First-principles data

At the r2SCAN level, Mo4CuGeC2 in P-6m2 shows a bulk modulus of 217 GPa.
According to r²SCAN+rVV10, GeBi₄Se₇ in P3̄m1 has an E_form of -0.4 eV atom⁻¹.
According to HSE06, CdZn₄S₂Se₃ in Imm2 (-3% (100) biaxial strain, out-of-plane dimension fixed) has a calculated minimum vertical band gap of 2.489 eV, a m_h* (harmonic average over directions) of 0.349 m₀ and an average in-plane stress (tensile positive) of -5.109 GPa.
At the HSE06 level, MoPt2-type VNi₂ (under biaxial strain of +2.4% in the (001) plane) shows a calculated band gap of 0.0 eV.
At the r2SCAN level, Sc₃Sn₃Si₂ in P6̄2m (shear strain of +5.4% between the [11̄00] and [112̄0] directions) shows a density of states N(E) averaged over approximately E_F ± 0.2 eV of 0.445 states/eV per atom, a strain-induced change in total energy of 0.039 meV atom⁻¹ and a τ of 0.538 GPa.
According to B3PW91, CuGaSi₂O₆ in R3 (at p = 20 GPa) has a calculated minimum vertical band gap of 3.735 eV.
According to AM05, Ru₂Ni in Cmcm has a density of states N(E) averaged over approximately E_F ± 0.2 eV of 1.117 states/eV per atom.
According to SOGGA11, α-silver aluminum oxide has a volume of 11 Å3/atom. Measurements on AgAlO2 (P63/mmc) find a volume of 11.09 Å³/atom (diffraction).
According to MACE-MPA-0 (machine-learned potential), WIr₃Co₂ in C2/m has a frequency of the lowest Γ-point optical mode (negative values denote imaginary frequencies) of 73.04 1/cm.
At the r²SCAN+D3(BJ) level, cuprous phosphide in Pm3̄m shows a volume of 20 Å3/atom. In experiments on Cu3P (P63cm), the volume is 12.61 Å³/atom (diffraction).
At the DD-RSH-CAM level, Mg₂TaN₃ in C2/c (-0.75% axial strain in the [010] direction) shows a calculated minimum vertical band gap of 3.886 eV.
At the r2SCAN level, Pb3AsO4F3 in P1 shows a calculated band gap of 4.1 eV.